Computed values

InGaZnO4 (IGZO) in R3m (uniaxially strained by +1.6% along [11-20]) was studied in DFT (PBE), where its mean atomic volume equals 12.2 Å³/atom.
Within DFT-LDA, zinc-blende ZnS in F-43m is found to have a mean atomic volume of 18.6 Å³/atom. As measured, it has a volume of 19.84 Å³/atom (diffraction).
Ge2TaTi in Pmm2 (+1% (100) biaxial strain) was studied in DFT (PBEsol), where its mean atomic volume equals 16.2 Å³/atom.
δ′-niobium nitride (-0.5% (0001) biaxial strain) was studied in PET-OMat-S (machine-learned potential), where its mean atomic volume equals 10.9 Å³/atom. When unstrained NbN (P63/mmc) is measured, the volume is 10.55 Å³/atom (diffraction).
Cd2Hg3MgSe6 in P3m1 was studied in PET-OMat-S (machine-learned potential), where its mean atomic volume equals 29.8 Å³/atom.
rock-salt yttrium bismuthide in Fm-3m was studied in PET-OMat-S (machine-learned potential), where its mean atomic volume equals 31.9 Å³/atom.
Within PET-OMat-S+D3(BJ) (machine-learned potential), MgZnHg6SeSTe6 in R3m (+0.75% biaxial strain in the (0001) plane) is found to have a mean atomic volume of 32.1 Å³/atom.
Within DFT (PBE), Ti2N2O in Cmc21 (-3% uniaxial strain along [001]) is found to have a mean atomic volume of 16.5 Å³/atom.
ordered Si0.5Sn0.5 in P63mc was studied in GFN1-xTB (tight binding), where its mean atomic volume equals 27.5 Å³/atom.
Within DFT (PBEsol), In2O6ScY in P-3m1 is found to have a mean atomic volume of 13.4 Å³/atom.
trigonal tellurium in P3121 was studied in LAK (remark: doubtful: it relaxed to a cell whose proportions differ from the given one's by over 8%), where its mean atomic volume equals 42.1 Å³/atom. In the lab, it shows a volume of 34.00 Å³/atom (diffraction).
antifluorite potassium telluride was studied in DFT-LDA, where its mean atomic volume equals 41.3 Å³/atom. In the lab, it shows a volume of 45.15 Å³/atom (diffraction).